BaPdMnGa (R3m, no. 160) by SevenNet-0 (machine-learned potential) (remark: without LO-TO splitting) => highest Γ-point phonon frequency 204 cm⁻¹
delta-TiH2 (Fm-3m), -1% uniaxial strain along [110] by DFT-PBEsol (remark: doubtful: the cells may differ in a second way, such as a distortion that only some of them made, so their differences needn't come from the stated change; without LO-TO splitting) => highest Γ-point phonon frequency 1338 cm⁻¹
WMoS₃Se, 2D slab, -1% uniaxial strain in its plane, at right angles to a shortest lattice vector by DFT-PBEsol (remark: without LO-TO splitting) => highest Γ-point phonon frequency 446 cm⁻¹
C₃I₃N₃ (R3̄c, no. 167) by HSE06+D3(BJ) (remark: without LO-TO splitting) => highest Γ-point phonon frequency 1496 cm⁻¹; vs experimental value: C3I3N3 (R3m): highest zone-centre phonon 2172 cm⁻¹ (78 K, Raman)
RbLiPb₂S₃ (Cm, no. 8) by DFT-PBEsol (remark: without LO-TO splitting) => highest Γ-point phonon frequency 393 cm⁻¹
Zr3GeP (Cmcm) by DFT-r2SCAN (remark: without LO-TO splitting) => highest Γ-point phonon frequency 466 cm⁻¹
C6H17SbN2O5 (P-1) by rVV10 (remark: without LO-TO splitting) => highest Γ-point phonon frequency 3137 cm⁻¹
Al₄BAs₄Sb (R3m, no. 160) by PET-MAD-S 1.6 (machine-learned potential) (remark: without LO-TO splitting) => highest Γ-point phonon frequency 616 cm⁻¹
Y3Ni4Si4 (Immm) by DFT-PBEsol (remark: without LO-TO splitting) => highest Γ-point phonon frequency 372 cm⁻¹
La₃Co₇Pd₂ (R3̄m, no. 166) by PET-OMat-S (machine-learned potential) (remark: without LO-TO splitting) => highest Γ-point phonon frequency 215 cm⁻¹
Sr2UZnO6 (Fm-3m) by DFT-r2SCAN (remark: without LO-TO splitting) => highest Γ-point phonon frequency 793 cm⁻¹
Mg₂Be₃SSe₄ (R3m, no. 160) by PET-OMat-S (machine-learned potential) (remark: without LO-TO splitting) => highest Γ-point phonon frequency 593 cm⁻¹
Mg2Cd3S2Te3 (R3m) by MACE-MPA-0 (machine-learned potential) (remark: without LO-TO splitting) => highest Γ-point phonon frequency 274 cm⁻¹
LaHf (Pm-3m) by vdW-DF3-opt2 (remark: without LO-TO splitting) => highest Γ-point phonon frequency 127 cm⁻¹
ScTa2Ga4 (I4/mmm) by DFT-HSE06 (remark: without LO-TO splitting) => highest Γ-point phonon frequency 277 cm⁻¹
SrAuGe₃ (I4mm, no. 107) by DFT-r2SCAN (remark: without LO-TO splitting) => highest Γ-point phonon frequency 220 cm⁻¹
Ta₂CoNiSi₂ (R3̄m, no. 166) by DFT-PBEsol (remark: without LO-TO splitting) => highest Γ-point phonon frequency 341 cm⁻¹
KGe₆ (Cmcm, no. 63) by PET-OMat-S (machine-learned potential) (remark: without LO-TO splitting) => highest Γ-point phonon frequency 237 cm⁻¹
Ca₂InGaN₂ (P4mm, no. 99) by SevenNet-0 (machine-learned potential) (remark: without LO-TO splitting) => highest Γ-point phonon frequency 575 cm⁻¹
Ta₄Mo (I4/m, no. 87) by PET-OMat-S (machine-learned potential) (remark: without LO-TO splitting) => highest Γ-point phonon frequency 193 cm⁻¹
Zn₇Se₆Te (R3m, no. 160) by MACE-MPA-0 (machine-learned potential) (remark: without LO-TO splitting) => highest Γ-point phonon frequency 226 cm⁻¹
SrNbSb₂ (R3̄m, no. 166) by PET-OMAD-S (machine-learned potential) (remark: without LO-TO splitting) => highest Γ-point phonon frequency 206 cm⁻¹
CoPtNi₃Al₃ (P4mm, no. 99) by DFT-HSE06 (remark: without LO-TO splitting) => highest Γ-point phonon frequency 402 cm⁻¹
CsCuC₂ (P4/mmm, no. 123) by DFT-PBEsol (remark: without LO-TO splitting) => highest Γ-point phonon frequency 1955 cm⁻¹; vs experimental value: CsCuC2 (P42/mmc): highest zone-centre phonon 1945 cm⁻¹ (powder, Raman)
Ti₃Ir (Fm3̄m, no. 225) by DFT-HSE06 (remark: not the ground state; without LO-TO splitting) => highest Γ-point phonon frequency 258 cm⁻¹
KTmSe2 (R-3m) by SevenNet-l3i5 (machine-learned potential) (remark: without LO-TO splitting) => highest Γ-point phonon frequency 170 cm⁻¹
Al3B3P4As2 (P3m1) by PET-OMAD-S (machine-learned potential) (remark: without LO-TO splitting) => highest Γ-point phonon frequency 739 cm⁻¹
W₃InO₉ (P6mm, no. 183) by PET-OMat-S (machine-learned potential) (remark: without LO-TO splitting) => highest Γ-point phonon frequency 644 cm⁻¹
Hg₂Zn₅O₇ (I4̄m2, no. 119) by MACE-MPA-0+D3(BJ) (machine-learned potential) (remark: without LO-TO splitting) => highest Γ-point phonon frequency 507 cm⁻¹
Pd₃Cu₃Ga₂ (Pmmm, no. 47) by DFT-HSE06 (remark: without LO-TO splitting) => highest Γ-point phonon frequency 227 cm⁻¹
Ag₂HfSO₆ (R3, no. 146) by SevenNet-l3i5 (machine-learned potential) (remark: without LO-TO splitting) => highest Γ-point phonon frequency 720 cm⁻¹
Lu4Co2NiZn (R-3m) by SevenNet-l3i5 (machine-learned potential) (remark: without LO-TO splitting) => highest Γ-point phonon frequency 148 cm⁻¹